DFT results

When the (1 1 0) face of SrCaOsH₆ in F4̄3m (slab thickness = 10.4 Å) is calculated with HSE06@PBE, the theoretical energy band gap is 3.05 eV.
We ran HSE06+D3(BJ) on Bi4SeS3I4 in Pm and found that its theoretical energy band gap is 2.41 eV.
We ran PBEsol on the (1 0 0) face of Tl₂PbSnTe₄ in C2/m (slab thickness = 7.4 Å) and found that its theoretical energy band gap is 0.00 eV.
When ordered In₀.₇₅Ga₀.₂₅Se in P2₁/m is calculated with HSE06@PBE, the theoretical energy band gap is 1.03 eV.
We ran vdW-DF-cx on the (1 1 0) face of zinc-blende boron antimonide (slab thickness = 3.7 Å) and found that its theoretical energy band gap is 0.77 eV.
We ran PBE on the (0 0 1) face of epsilon-bismuth sesquioxide (slab thickness = 8.4 Å) and found that its theoretical energy band gap is 1.76 eV. Measurements on bulk Bi2O3 (phase not stated) find a band gap of 2.8 eV (300 K, direct).
When a slab model of the (001) surface of zinc tungsten oxide (~7 Å thick, outermost O replaced by S) is calculated with HSE06, the theoretical energy band gap is 2.77 eV.
We ran rev-vdW-DF2 on TiNbS₄ in P1̄ and found that its theoretical energy band gap is 0.00 eV.
We ran PBE0@PBE on Cs₂PbSnBr₆ in Fm3̄m and found that its theoretical energy band gap is 2.16 eV.
When ordered AlAs₀.₂₅P₀.₅Sb₀.₂₅ in Pmm2 is calculated with PBEsol0, the theoretical energy band gap is 1.92 eV.
When YScO3 in P3m1 is calculated with PBE, the theoretical energy band gap is 3.61 eV. When YScO3 (phase not stated) is measured, the band gap is 5.8 eV (film, co-sputtered on Ge).
When a two-dimensional (2D) nanosheet of diarsenic triselenide is calculated with HSEsol, the theoretical energy band gap is 2.56 eV.
We ran PBE on GeScSbS₄ in F222 (remark: doubtful: the gap is so narrow that the bands may be crossed or inverted) and found that its theoretical energy band gap is 0.09 eV.
When ordered Mg₀.₅Zn₀.₅O in P4̄m2 is calculated with B3LYP, the theoretical energy band gap is 3.99 eV. Measurements on Mg0.5Zn0.5O (alloy) find a band gap of 4.5 eV (film).
We ran PBEsol on HfGeSi₄N₈ in I4̄ and found that its theoretical energy band gap is 2.41 eV.
We ran PBE0@PBE on NaGeI₃ in P2₁/m and found that its theoretical energy band gap is 3.19 eV.
We ran LAK on AlCu in P4/mmm and found that its theoretical energy band gap is 0.00 eV. Measurements on AlCu (body-centered orthorhombic) find a band gap of 0 eV (metallic, no gap).
When orthorhombic caesium lead bromide in Pnma is calculated with AM05, the theoretical energy band gap is 2.87 eV.
We ran r2SCAN on the (1 1 0) face of fluorite-type lutetium dihydride in Fm3̄m (slab thickness = 8.8 Å) and found that its theoretical energy band gap is 0.00 eV. Experiment gives bulk LuH2 (cubic fluorite, Fm-3m) a band gap of 0 eV (metallic, no gap).
We ran SCAN on the (0 1 0) face of OsSbSe in P2₁/c (slab thickness = 9.5 Å) and found that its theoretical energy band gap is 0.00 eV.
When a two-dimensional (2D) nanosheet of nickel monotelluride in R3̄m (number of layers: 2) is calculated with LDA (VWN), the theoretical energy band gap is 0.00 eV.
We ran HSE06@PBE on the (0 0 1) face of rubidium fluoride in Fm3̄m (slab thickness = 10.9 Å) and found that its theoretical energy band gap is 6.80 eV. Experimentally, bulk RbF (Fm-3m) has a band gap of 10.3 eV.
We ran MS2 on PbCdI4 in P2/m and found that its theoretical energy band gap is 2.31 eV.
When GaAl₂N₃ in Cm is calculated with LDA, the theoretical energy band gap is 3.37 eV. Experiment gives GaAl2N3 (alloy, P63mc) a band gap of 4.87 eV (film, optical transmittance and reflectance).
When the (1 1 0) face of chalcopyrite silver aluminium diselenide in I4̄2d (slab thickness = 10.7 Å) is calculated with PBEsol, the theoretical energy band gap is 1.58 eV. Measurements on bulk AgAlSe2 (I-42d) find a band gap of 2.55 eV.
When ordered PbS₀.₅Se₀.₅ in Pmn2₁ is calculated with HSEsol, the theoretical energy band gap is 0.56 eV. As measured, PbS0.5Se0.5 (alloy, Fm-3m) has a band gap of 0.33 eV (300 K).
When a sheet of PtSe2 is calculated with HSE06, the theoretical energy band gap is 1.96 eV.
When a sheet of MoSe2 is calculated with HSE06, the theoretical energy band gap is 1.91 eV.
When the (0 1 0) face of AlBN₂ in Cm (slab thickness = 6.7 Å) is calculated with HSE06@PBE, the theoretical energy band gap is 3.38 eV.
We ran r2SCAN on the (1 1 0) face of cristobalite-like germanium(IV) selenide in I4̄2d (slab thickness = 6.1 Å) and found that its theoretical energy band gap is 1.61 eV. Measurements on bulk GeSe2 (amorphous) find an optical gap of 2.24 eV (298 K, approximate).
When the (110) surface of SrCa in P4/mmm (11.5 Å film) is calculated with PBE, the theoretical energy band gap is 0.00 eV.
When a two-dimensional (2D) nanosheet of monoclinic indium(II) selenide in C2/m (number of layers: 3) is calculated with LDA, the theoretical energy band gap is 1.21 eV. In experiments on InSe (R3m), the band gap is 1.62 eV (nanostructure, 4 layers, 300 K, Photoluminescence).